Simulation summary

rhombohedral BaNi2P2O8 (R-3, rhombohedral) by r²SCAN -> ρ 4.767 g/cm³, avg. NN distance r_NN 1.718 Å, unit-cell edge length a 4.792 Å, cell parameter along the c axis 23.36 Å, mean interatomic distance between nickel and its 6 nearest neighbouring atoms 2.056 Å [experiment: a = 4.811, c = 23.302 Å (173 K, diffraction)]
monoclinic Ti4Ni4Ge3Si (Pm, monoclinic), Fe_Ni (site 1 of 4), 1 out of 8 by r²SCAN+rVV10 -> density of states N(E) averaged over approximately E_F ± 0.4 eV 0.535 states/eV per atom, spin polarization ratio near the Fermi energy -12.22 %, net spin magnetization integrated over the cell 1.751 Bohr magnetons, highest spin moment of any atom 2.213 Bohr magnetons
CaPt3Si (I4mm), (100) surface, 6.0 Å film by PBEsol -> work function 4.21 eV
RuBr3 (P63/mcm), neutral Br interstitial, 24-atom cell, Ru-rich by PET-MAD-S 1.6 (machine-learned potential) (remark: doubtful: it includes the strain energy of another functional's geometry) -> defect formation energy 2.64 eV
tetragonal HfNb2Si2 (P4/mbm, tetragonal), (100) face, thickness t = 3.4 Å by HSE06 -> density of states N(E) averaged over approximately E_F ± 0.2 eV 1.157 states/eV per atom
tetragonal MnFeAl2 (I-4m2, tetragonal), (100) face, thickness t = 5.4 Å by LDA (remark: doubtful: it includes the strain energy of another functional's geometry) -> surface energy per unit area 2.40 J/m^2
tetragonal ordered Cd0.25Hg0.75Te (P-4m2, tetragonal), neutral V_Te (next to 2 Cd and 2 Hg), supercell of 32 atoms by HSE12s -> calculated largest E_g near the Fermi energy 0.915 eV, calculated HOMO-LUMO gap 0.915 eV
MnFe4PtNi2 (Cm) by HSE06 (remark: doubtful: it includes the strain energy of another functional's geometry) -> formation energy per atom -0.16 eV per atom
orthorhombic Co2PtNi4 (Imm2, orthorhombic), (100) face, thickness t = 3.8 Å by r²SCAN -> surface energy per unit area 2.33 J/m^2
orthorhombic Y3Cu2 (Cmmm, orthorhombic), (100) face, thickness t = 8.9 Å by optB88-vdW -> density of states N(E) averaged over approximately E_F ± 0.2 eV 1.290 states/eV per atom
trigonal Au3Ag9Sn4 (P3m1, trigonal) by WC -> density of states N(E) averaged over approximately E_F ± 0.4 eV 0.350 states/eV per atom
tetragonal Mg3PtAu2 (P4/mmm, tetragonal) by r²SCAN -> volume 16.8 Å^3/atom
monoclinic Fe3Ir8 (C2/m, monoclinic), (100) face, thickness t = 12.2 Å by PET-OMat-S (machine-learned potential) -> surface energy per unit area 2.95 J/m^2
tetragonal MgFe4Sn6 (I-42m, tetragonal), (100) face, thickness t = 9.8 Å by BEEF-vdW (remark: doubtful) -> spin polarization ratio near the Fermi energy -26.56 %
monoclinic LaCN2F (P2_1/m, monoclinic), (110) face, thickness t = 12.6 Å by PBEsol -> calculated direct gap E_g,dir 3.050 eV
trigonal CaInGaF6 (P312, trigonal) by HISS -> calculated largest E_g near the Fermi energy 5.439 eV, calculated HOMO-LUMO gap 5.439 eV
Hf2TiSe3Te3 (P3m1), neutral Se vacancy (site 3 of 3), 36-atom cell, from the pure elements by HSE06+D3(BJ) (remark: doubtful: it includes the strain energy of another functional's geometry) -> defect formation energy 4.62 eV
hexagonal Pt3In2 (P6_3/mmc, hexagonal), Tl_In (site 2 of 3), 1 out of 16 by SOGGA (remark: doubtful: it includes the strain energy of another functional's geometry) -> substitution energy E_sub 0.94 eV
tetragonal Y4SiAs2Se (I-4m2, tetragonal), Sb_Se, 1 out of 8 by PBEsol -> density of states N(E) averaged over approximately E_F ± 0.4 eV 0.245 states/eV per atom
cubic V2WFe (Fm-3m, cubic), (110) face, thickness t = 6.2 Å by PBEsol (remark: doubtful) -> calculated band gap 0.00 eV
tetragonal MoRh2Cu (I4/mmm, tetragonal) by PBEsol -> density of states N(E) averaged over approximately E_F ± 0.4 eV 0.645 states/eV per atom
cobaltite (cobalt sulfarsenide), (010) face, thickness t = 16.5 Å by HSEsol -> electron affinity χ 4.59 eV
tetragonal Sr2AgGa3Ge4 (P-4m2, tetragonal), neutral Ag_Ga (5-fold site), supercell of 30 atoms by HSE06 -> density of states N(E) averaged over approximately E_F ± 0.4 eV 0.264 states/eV per atom
rhombohedral LiSr3Be3B3O9F4 (R3m, rhombohedral) by DSH -> calculated largest E_g near the Fermi energy 9.241 eV, calculated HOMO-LUMO gap 9.241 eV
trigonal Ni2AgIn (P-3m1, trigonal) by r²SCAN+rVV10 -> calculated band gap 0.00 eV
hexagonal LaScNi4 (P6/mmm, hexagonal) by PET-OMat-S (machine-learned potential) -> elastic constant C44 22.63 GPa, ω_max(Γ) of the simulation cell 250.0 cm-1, Voigt-Reuss-Hill Poisson ratio ν_VRH 0.389, longitudinal sound velocity v_l (polycrystalline) 4.318 km/s, polycrystalline shear wave velocity 1.842 km/s, elastic Debye temperature θ_D 241.4 K
monoclinic ZrSnS3Se (Cm, monoclinic), atomically thin sheet, 2 layers thick by r²SCAN+D3(BJ) (remark: doubtful) -> electron affinity χ 6.16 eV
tetragonal ZrRu2SiGe (I4mm, tetragonal) by HSE06 -> density of states N(E) averaged over approximately E_F ± 0.4 eV 0.275 states/eV per atom, Hill-averaged shear modulus G_H 84.76 GPa, aggregate Young's modulus Y (VRH) 222.6 GPa, ω_max(Γ) of the simulation cell 447.1 cm-1, mixing enthalpy with respect to I4/mmm ZrRu2Si2 and I4/mmm ZrRu2Ge2 -6.652 meV/atom, Voigt-Reuss-Hill Poisson ratio ν_VRH 0.313
orthorhombic Au2Ag (Pnma, orthorhombic) by HSE06 -> density of states N(E) averaged over approximately E_F ± 0.4 eV 0.219 states/eV per atom
orthorhombic Cs2ZrI3Cl3 (Fmm2, orthorhombic), Te_Cl (site 2 of 2), doped with 16.7% tellurium by PBEsol (remark: doubtful) -> net spin magnetization integrated over the cell 0.111 Bohr magnetons, highest spin moment of any atom 0.039 Bohr magnetons
V3S2, atomically thin sheet by MS-PBEl -> work function 4.16 eV
tetragonal Co2PtSi2 (P4/mbm, tetragonal), (100) face, thickness t = 9.9 Å by PBEsol+SOC (remark: doubtful: it includes the strain energy of another functional's geometry) -> surface energy per unit area 2.30 J/m^2